tetragonal Mn$_2$HfSr$_3$O$_9$ [P4mm], (001) in-plane biaxial strain of -1.5% | HSE06 hybrid DFT | maximum local spin moment: 2.849 μ_B
rutile-type NiF$_2$ | r²SCAN+rVV10 | maximum local spin moment: 1.704 μ_B; vs measured: ordered moment = 2 μB (tetragonal, for Ni, 23 K)
monoclinic CrI$_2$ [P2$_1$], +4.5% equibiaxial strain in (010), other strain components zero | SCAN | maximum local spin moment: 3.824 μ_B; vs measured: unstrained CrI2 (Cmc21): ordered moment = 2.95 μB (for Cr, 8 K, time-of-flight neutron powder diffraction)
hexagonal Mn$_3$Cs$_2$N$_2$Se [P6/mmm] | DFT (PBE) (remark: not the ground state; doubtful) | maximum local spin moment: 3.348 μ_B
NiWO4 [P2/c], -2.4% uniaxial strain along [100] | DFT (PBE) | maximum local spin moment: 1.548 μ_B | strain energy per atom: 3.139 meV atom⁻¹ | stress along the uniaxial loading direction (positive for tension): -3.613 GPa; vs measured: NiWO4 (P2/c): ordered moment = 2.25 μB (for Ni, by neutron diffraction, on a single crystal)
orthorhombic Ni$_2$CsF$_7$ [Cmmm] | PBE+U | maximum local spin moment: 2.250 μ_B
cubic MoZrBa$_2$O$_6$ [Fm-3m], -2.4% uniaxial deformation along [111] | DFT (PBEsol) (remark: doubtful) | maximum local spin moment: 0.392 μ_B
cubic TiNiLa$_2$O$_6$ [Fm-3m] | vdW-DF-C09 | maximum local spin moment: 1.520 μ_B; vs measured: TiNiLa2O6 (P21/c): ordered moment = 2.05 μB (for Ni, 1.5 K, neutron powder diffraction)
CaMn2PbO6 [Amm2] | r2SCAN meta-GGA | maximum local spin moment: 2.860 μ_B
orthorhombic VSe [Cmcm] | DFT (PBEsol) | maximum local spin moment: 1.999 μ_B
tetragonal RuZrSr$_2$O$_6$ [P4/mmm] | HSE06 hybrid DFT | maximum local spin moment: 1.256 μ_B
tetragonal SnMnIn$_2$Te$_4$ [I-42m] | revPBE | maximum local spin moment: 4.042 μ_B